crystal	space group	system	functional	remark	result	measured
Ga3PAs2	Imm2	(100) surface, 3.9 Å film	HSE03	-	calculated energy band gap 2.16 eV	-
Sb4Se3S3	Pmn21	sheet, 1 layer	HSE06@PBE	-	calculated energy band gap 1.62 eV	Sb4Se3S3 (alloy, Pnma): band gap = 1.33 eV (nanostructure, optical absorption)
hexagonal LiBaBi	P-6m2	(11-20) surface plane, 4.9 Å film	PBE	-	work function 1.92 eV	-
monteponite (cadmium monoxide)	-	-	rVV10	doubtful	polycrystalline shear modulus in the Voigt-Reuss-Hill approximation 44.97 GPa; Hill-averaged Young's modulus 121.0 GPa; elastic tensor component C11 188.2 GPa; elastic tensor component C12 100.8 GPa; elastic tensor component C44 45.81 GPa; Poisson's ratio (Voigt–Reuss–Hill average) 0.345	-
orthorhombic PdAuSn8	C222	-	PBE	-	average volume per atom 26.1 Å³ per atom	-
rhombohedral Fe3Ni2	R-3m	(0001) surface plane, 12.1 Å film	vdW-DF2	doubtful: it includes the strain energy of another functional's geometry	γ_surf 1.92 J/m^2	-
tetragonal HfZrSi2O8	I-4m2	neutral O(i) center, 36-atom cell, from the pure elements	PBE	doubtful: it includes the strain energy of another functional's geometry	energy of formation 2.62 eV	-
tetragonal ScV4N5	P4/mmm	neutral Vac(N) center (4-fold site), 30-atom cell, from the pure elements	PET-OMat-S (machine-learned potential)	-	energy of formation 3.68 eV	-
trigonal Ga3Sc2AlN6	P31m	-	PBEsol	-	bulk modulus 171 GPa	-
tetragonal ordered Hf0.75Zr0.25O2	P-42m	-	HSE06@PBE	-	calculated maximum gap around the Fermi energy 6.421 eV; calculated ε(lowest unoccupied) − ε(highest occupied) 6.421 eV	-
cubic NiCu2Al	F-43m	-	PBEsol	-	elastic tensor component C44 125.2 GPa; Poisson's ratio (Voigt–Reuss–Hill average) 0.388	-
brookite titanium(IV) oxide	Pbca	(0 1 0) surface plane, 4.6 Å film	PBEsol	-	ionization energy 8.09 eV	TiO2 (phase not stated): ionisation energy = 7.3 eV
trigonal GeSSe	P3m1	free-standing 2D crystal, 1 layer	r2SCAN+D3(BJ)	doubtful	ionization energy 5.94 eV	-
monoclinic GeSiN2O	Cm	neutral V(N) center (next to 1 Ge and 2 Si), 30-atom cell	PBE	-	calculated maximum gap around the Fermi energy 1.656 eV; calculated ε(lowest unoccupied) − ε(highest occupied) 0.626 eV	-
A15 Nb3Ga	Pm-3n	-	PW91	-	N(E) within ~0.4 eV of E_F 1.308 states/eV per atom	-
trigonal Bi3Te2Se	P3m1	Br(Se) center (site 1 of 2), 1 in 6	PBE+D3(BJ)	-	lattice parameter along the a axis 4.399 Å; lattice parameter c 23.21 Å; mean dopant–neighbour distance over the 3 closest atoms 3.098 Å; lattice volume change on a per-atom basis 1.550 %	-
trigonal Sc2Ge2S5	P-3m1	As(S) center (next to 3 Ge and 3 Sc), 1 in 20	rev-vdW-DF2	-	lattice parameter along the a axis 3.751 Å; lattice parameter c 15.24 Å; mean dopant–neighbour distance over the 6 closest atoms 2.707 Å; lattice volume change on a per-atom basis -0.141 %	-
B3 aluminum monophosphide	-	(1 1 0) surface plane, 11.7 Å film	PBE0@PBE	-	calculated min. direct gap 3.137 eV	bulk AlP (zincblende, F-43m): smallest direct gap = 3.63 eV (4 K, optical)
cubic Al3Ag	Pm-3m	-	PBEsol	-	N(E) within ~0.4 eV of E_F 0.349 states/eV per atom; isotropically averaged Drude plasma energy 10.32 eV; directionally averaged resistivity–mean free path product 6.552 10⁻¹⁶ Ω m²; ΔE_mix vs. Fm-3m Al and Fm-3m Ag 22.21 meV atom⁻¹	-
1T''-niobium(IV) telluride	-	(0 1 0) surface plane, 5.4 Å film	MACE-MPA-0 (machine-learned potential)	-	γ_surf 0.51 J/m^2	-
orthorhombic magnesium silicon diphosphide	Pna2_1	(0 1 0) surface plane, 12.1 Å film	PBE	-	mean nearest-neighbour (NN) spacing 2.300 Å; film thickness t from the outermost nuclear positions 10.92 Å; min. internuclear distance 2.130 Å	-
monoclinic SnPtSe4	C2/m	free-standing 2D crystal, 1 layer	PBE+D3(BJ)	-	ionization energy 5.42 eV	-
h-magnesium monoxide	P6_3/mmc	(10-10) surface plane, 9.1 Å film	HSE06	-	calculated energy band gap 4.45 eV	bulk MgO (rock salt, Fm-3m): band gap = 7.7 eV
orthorhombic Ge2Si	Imma	(1 0 0) surface plane, 4.0 Å film, hydrogen-capped	HSE06@PBE	-	calculated min. direct gap 2.862 eV	-
trigonal SrAl2Si2	P-3m1	(11-20) surface plane, 6.3 Å film	PBE	-	N(E) within ~0.2 eV of E_F 0.241 states/eV per atom	-
indium monoantimonide-I	-	-	PET-OMat-S (machine-learned potential)	-	bulk modulus 38 GPa	bulk modulus = 47 GPa (zincblende)
Y2ScInN4	R-3m	-	LDA	-	formation energy -1.56 eV/atom	-
Ge2STe	Cm	(010) surface, 9.9 Å film	LDA	-	ionization energy 4.91 eV	-
In2Ga2AsPSb2	Cm	-	vdW-DF	doubtful: it includes the strain energy of another functional's geometry	energy of mixing ΔE_mix (reference states: InGaAsSb and InGaPSb, both in space group Cm) 9.226 meV atom⁻¹	-
purple plague (gold dialuminide)	Fm-3m	-	r2SCAN	-	lattice parameter along the a axis 6.010 Å; mass per unit volume 7.677 g/cm³; mean nearest-neighbour (NN) spacing 2.602 Å; min. internuclear distance 2.602 Å	a = 6 Å (face-centred cubic), density = 7.5 g/cm³ (C1)
MgAg2Cd	Fm-3m	neutral Ag vacancy, 32-atom cell	PBEsol	-	N(E) within ~0.4 eV of E_F 0.294 states/eV per atom	-
tetragonal zirconium(IV) oxide	-	Hf(Zr) center, 1 in 8	r2SCAN	-	lattice parameter along the a axis 3.598 Å; lattice parameter c 5.220 Å; mean dopant–neighbour distance over the 4 closest atoms 2.052 Å; lattice volume change on a per-atom basis -0.393 %	-